Simulation summary

r²SCAN run on Rb2NbSbO6 (Fm-3m, No. 225) finished: calculated band gap = 2.59 eV
r2SCAN+U run on AgFeV2O7 (P-1, No. 2) finished: E_f = -1.93 eV per atom
evGW0 from PBE run on Li2GeO3 (C2/m, No. 12) finished: minimum vertical QP gap in eigenvalue-only self-consistent GW with fixed W (evGW0) = 7.72 eV; vs experimental value: Li2GeO3 (Cmc21): optical gap 6.0 eV
HSE06 run on AlHTe (Pmn21, No. 31) finished: calculated band gap = 3.27 eV
PBE run on gamma-TiFeH2 (Cmmm, No. 65), spin-unpolarized finished: shear modulus of elasticity = 76 GPa, modulus of elasticity in tension = 202 GPa
PBE run on Li3Sn (P63/mmc) finished: magnetic moment per atom = 0.00 μB per atom
r2SCAN+U run on CsCrZrF7 (Amm2, No. 38) finished: theoretical density = 4.19 g/cm3
a learned potential, on a structure that the potential relaxed and DFT didn't run on PbBiFeS4 (P21, No. 4) finished: mean atomic volume of the structure optimised with a machine-learned potential and not with DFT = 23.61 Å³ per atom, energy of formation ΔE_f from a machine-learned interatomic potential at the geometry optimized with that potential rather than DFT = -0.345 eV per atom, energy relative to competing phases from a machine-learning potential, on a geometry optimized with the potential but not with DFT = 132 meV atom⁻¹
HSE06 run on PuHf2O6 (P21/c) finished: calculated E_g (direct) = 2.95 eV
r²SCAN run on VWB4 (P6/mmm, No. 191) finished: bulk modulus = 318 GPa
PBE run on AlSbO4 (P2/c, No. 13) finished: magnetic moment per atom = 0.00 μB per atom
rev-vdW-DF2 run on Sc3Se2Br5 (C2/m, No. 12) finished: magnetic moment per atom = 0.00 μB per atom
r2SCAN+rVV10 run on MnNb2S4 (Cc) finished: calculated band gap = 0.50 eV
r²SCAN run on LuPaPt2 (Fm-3m, No. 225) (remark: the magnetic order is undecided) finished: largest site-resolved magnetic moment = 0.41 μ_B, μ_0M_s = 0.08 T, abs(P(E_F)) = 32 %, magnetic energy difference ΔE = E_other − E_FM (lowest-energy other order) = 2.6 meV per magnetic atom
r2SCAN+rVV10 run on Ba2Pd3O4Cl2 (C2/m, No. 12), spin-unpolarized finished: theoretical density = 5.39 g/cm3, cohesive energy per atom = 4.48 eV per atom
a Pourbaix diagram (r2SCAN+rVV10, with tabulated energies of ions and oxides) run on PbRuO3 (Fd-3m) finished: worst-case fractional loss of atoms other than oxygen and hydrogen by dissolution or gas release in the window pH 5 to 9, 0.6 to 1 V = 50 %, volume of solid oxygen-containing products normalised to the starting compound's volume, at its greatest Pourbaix instability between pH 5 and 9 and between 0.6 and 1 V = 0.5, largest thermodynamic driving force for aqueous decomposition ΔG_pbx from 0.6 to 1 V at pH 5 to 9 = 0.14 eV per atom
r²SCAN run on Hf2BI (P63/mmc, No. 194) finished: E_f = -0.63 eV per atom
r2SCAN+rVV10 run on CdFe2S4 (I-4) finished: theoretical density = 3.81 g/cm3, E_hull (compound itself excluded from the hull) = 58 meV atom⁻¹, cohesive energy per atom = 3.92 eV per atom
PBEsol run on CoPdZn2 (Fm-3m, No. 225) finished: theoretical density = 9.81 g/cm3, density of states at the Fermi energy = 0.48 per eV per atom
r2SCAN+rVV10 run on KCrCl3 (P21/c) finished: V/N = 23.9 Å³ per atom
r2SCAN+rVV10 run on Gd8Fe8Br3 (P3m1, No. 156) finished: E_f = -0.38 eV per atom
PBE run on Hf4OsCu3 (I41/amd, No. 141) finished: theoretical density = 13.23 g/cm3, E_hull (compound itself excluded from the hull) = 26 meV atom⁻¹, cohesive energy per atom = 5.85 eV per atom, density of states at the Fermi energy = 0.84 per eV per atom
r2SCAN+U run on BaMnFe3O7 (P3, No. 143) finished: V/N = 13.3 Å³ per atom
derived from r2SCAN and from the RPA on formation and cohesion (on PBE's orbitals) run on rock-salt ScSb finished: shift in formation energy E_f due to the RPA correction = 0.07 eV per atom
a test of r2SCAN+U's magnetic order (no splitting calculated) run on CoRuO4 (I41md, No. 109) finished: HSE06 mean altermagnetic band splitting = 0.000 eV
r2SCAN+rVV10 run on Tl4AuBr3 (I-43m, No. 217) finished: theoretical density = 8.79 g/cm3, E_hull (compound itself excluded from the hull) = 84 meV atom⁻¹, cohesive energy per atom = 2.85 eV per atom
r²SCAN run on Li2Nb3S6 (R3m, No. 160) finished: calculated band gap = 0.00 eV
PBE run on Cs3EuI5 (I4/mcm, No. 140) finished: largest site-resolved magnetic moment = 6.88 μ_B, μ_0M_s = 0.16 T, magnetic energy difference ΔE = E_other − E_FM (lowest-energy other order) = 0.0 meV per magnetic atom
r2SCAN+rVV10 run on V6NiGa (Pm-3) finished: E_f = -0.19 eV per atom
r²SCAN run on Ni2Be9B (R3m, No. 160) finished: E_f = -0.24 eV per atom
r²SCAN run on CeEuN2 (P4/mmm, No. 123) finished: largest site-resolved magnetic moment = 6.34 μ_B, μ_0M_s = 1.25 T, abs(P(E_F)) = 91 %, magnetic energy difference ΔE = E_other − E_FM (lowest-energy other order) = 41 meV per magnetic atom
r²SCAN run on NiCoMnSe3 (Cc, No. 9) finished: V/N = 21.8 Å³ per atom